PBEsol gives monoclinic Pb$_3$S$_2$Br$_2$ [C2/m, no. 12] a hole conductivity effective mass (directional harmonic mean) of 0.394 m_e, an isotropic shear modulus μ (Hill approximation) of 6.85 GPa, an aggregate Young's modulus Y (VRH) of 18.17 GPa, a ν$_{VRH}$ of 0.326 and a longitudinal acoustic velocity (polycrystalline average) of 2.050 km/s.

PBEsol gives NaLuRhSb [P-42m] a heat of formation of -0.4 eV atom⁻¹.

BLYP predicts that a sheet of SnGeS3 has an IP of 5.6 eV.

GW (G0W0@r2SCAN) predicts that orthorhombic carbon ditelluride [Pbcn, no. 60] (at a pressure of 1 GPa) has a calculated electronic band gap of 1.4 eV.

r2SCAN gives triclinic Ti$_2$Co$_3$NiSiGe$_3$ [P1, no. 1] (-1% axial strain in the [100] direction) a DOS within ~0.2 eV of E$_F$ of 0.686 states/eV per atom, an E$_{strained}$ − E$_{unstrained}$ of 0.884 meV per atom and a uniaxial stress σ (positive in tension) of -2.368 GPa.

r2SCAN gives tetragonal Ni$_9$GaGe$_2$ [I4/mmm, no. 139] (I4/mmm atomic arrangement with 56% mixed pairs) a net magnetization of 0.1 μB per atom.

SCAN+rVV10 gives monoclinic silica [Cc, no. 9] (+1.5% equibiaxial strain in (001), other strain components zero) an effective mass of electrons of 0.58 m_e. In the lab, SiO2 (amorphous) shows an electron mass of 0.5 m_e (film, tunnelling effective mass, thermally grown thin oxide, Fowler-Nordheim tunnelling).

RPA@r2SCAN gives rhombohedral potassium tantalate [R$\bar{3}$, no. 148] a heat of formation of -2.8 eV atom⁻¹. In the lab, KTaO3 (perovskite, Pm-3m) shows a formation enthalpy of -1408 kJ/mol (powder, calorimetry).

optB88-vdW predicts that Ti6PdSn [P-3] has a DOS within ~0.4 eV of E$_F$ of 1.203 states/eV per atom.

r2SCAN predicts that tetragonal Ti$_5$Mn$_3$ [P4/mmm, no. 123] (remark: doubtful: it includes the strain energy of another functional's geometry) has a heat of formation of 0.0 eV atom⁻¹.

MACE-MPA-0 (machine-learned potential) gives cubic Pd$_6$Cu$_2$B [Fm$\bar{3}$m, no. 225] a longitudinal acoustic velocity (polycrystalline average) of 4.486 km/s, a v$_t$ (polycrystal) of 2.140 km/s and a Debye temperature (elastic) of 296.6 K.

LDA gives SnTe2 [P63mc] (-3% biaxial strain in the (0001) plane) (remark: doubtful: it relaxed to a cell whose proportions differ from the given one's by over 8%) a DOS within ~0.2 eV of E$_F$ of 0.549 states/eV per atom, an E$_{strained}$ − E$_{unstrained}$ of 10.74 meV per atom and an average in-plane normal stress (+ tensile, − compressive) of -1.969 GPa.

vdW-DF3-opt2 gives ZrPtPb [F-43m] a hole conductivity effective mass (directional harmonic mean) of 0.332 m_e, an isotropic shear modulus μ (Hill approximation) of 54.66 GPa, an aggregate Young's modulus Y (VRH) of 143.8 GPa, an elastic stiffness coefficient c$_{11}$ of 193.3 GPa and an elastic stiffness coefficient c$_{12}$ of 98.10 GPa.

rVV10 predicts that L12 PtCu$_3$ (-1.5% axial strain in the [110] direction) has a calculated electronic band gap of 0.0 eV. As measured, unstrained PtCu3 (ordered L1_2, Pm-3m) has a band gap of 0 eV (metallic, no gap).

r2SCAN predicts that trigonal In$_2$Ga$_2$PSb$_3$ [P3m1, no. 156] (-0.8% (0001) biaxial strain) has a strain perpendicular to the (0001) plane of 0.359 %.

HSE06 predicts that monoclinic MnAuSe$_4$ [P2/m, no. 10] (up-up-down magnetic order) has a maximum spin magnetic moment on a single atom of 3.723 μB.

PET-OMat-S (machine-learned potential) predicts that monoclinic MgCd$_3$Te$_4$ [Pc, no. 7] has a heat of formation of -0.6 eV atom⁻¹.

rMS-RPBEl gives cubic iron [Fm$\bar{3}$m, no. 225] (remark: doubtful) a maximum spin magnetic moment on a single atom of 2.708 μB. In the lab, Fe (γ (fcc), Fm-3m) shows an ordered moment of 0.7 μB (for Fe, approximate, metastable γ-Fe at low temperature).

HSE06 gives α-AgGaO2 [R-3m] (+1.6% uniaxial strain along [0001]) a unit-cell parameter a of 2.993 angstrom, a unit-cell parameter c of 18.87 angstrom, a ρ$_{calc}$ of 7.135 g/cc, an average distance from each atom to its closest neighbor of 2.036 angstrom, a shortest Ag–X distance (X in the first shell) of 2.126 angstrom and a maximum distance from Ag to its first-shell neighbors of 2.126 angstrom. When unstrained AgGaO2 (3-layer polytype, R-3m) is measured, a = 2.991, c = 18.555 Å (powder XRD).

HSE06 predicts that tetragonal HfScIr$_2$ [P4/mmm, no. 123] (remark: doubtful: it includes the strain energy of another functional's geometry) has a total energy with respect to the Fm$\bar{3}$m-ordered phase of 5.520 meV per atom.

r2SCAN predicts that monoclinic PbTiAs$_2$O$_8$ [C2/m, no. 12] (+4.5% (010) biaxial strain) has an E$_{strained}$ − E$_{unstrained}$ of 15.38 meV per atom and an average in-plane normal stress (+ tensile, − compressive) of 4.001 GPa.

HSE06@PBE gives trigonal CaZn$_2$O$_3$ [P3m1, no. 156] a calculated electronic band gap of 2.9 eV.

PET-MAD-S 1.6 (machine-learned potential) predicts that BaMg2Si2O7 [C2/c] (+4.5% biaxial strain in the (001) plane) has an E$_{strained}$ − E$_{unstrained}$ of 10.73 meV per atom and an average in-plane normal stress (+ tensile, − compressive) of 1.986 GPa.

PET-OMAD-S (machine-learned potential) gives In [I4/mmm] (remark: doubtful: it relaxed to a cell whose proportions differ from the given one's by over 8%) a V/N of 26 Å3/atom. Experimentally, it has a volume of 26.02 Å³/atom (diffraction).

PBEsol gives tetragonal La$_2$Hf$_2$O$_5$Se$_2$ [I4/mmm, no. 139] (+0.75% (001) biaxial strain) a hole conductivity effective mass (directional harmonic mean) of 0.536 m_e, an E$_{strained}$ − E$_{unstrained}$ of 1.294 meV per atom and an average in-plane normal stress (+ tensile, − compressive) of 1.636 GPa.

LDA gives orthorhombic Cs$_4$Ca$_2$Cl$_4$IBr$_3$ [Amm2, no. 38] (+1% axial strain in the [010] direction) a calculated direct gap E$_g$,dir of 4.090 eV.

TASK gives Cr3Si-type triniobium aluminide (-0.5% axial strain in the [001] direction) a calculated electronic band gap of 0.0 eV. In the lab, unstrained Nb3Al (Pm-3n) shows a band gap of 0 eV (a metal, no gap).

LDA gives monoclinic zirconium titanate [C2/m, no. 12] a heat of formation of -3.5 eV atom⁻¹. Experiment gives ZrTiO4 (Pbcn) a formation enthalpy of -2024.1 kJ/mol (298 K).

HISS predicts that RuF2Cl2 [Cmmm, No. 65] (using the RuF2Br2 cell parameters) has a maximum spin magnetic moment on a single atom of 1.409 μB.

r2SCAN+D3(BJ)-ATM predicts that orthorhombic C$_6$H$_2$Br$_2$N$_2$O [P2$_1$2$_1$2$_1$, no. 19] has a calculated direct gap E$_g$,dir of 2.152 eV.

QSGW gives tetragonal SrPbTe$_2$ [P4/mmm, no. 123] a calculated direct gap E$_g$,dir of 1.797 eV.

PBEsol gives tetragonal LuSF [P4/nmm, no. 129] a K$_0$ of 121 GPa.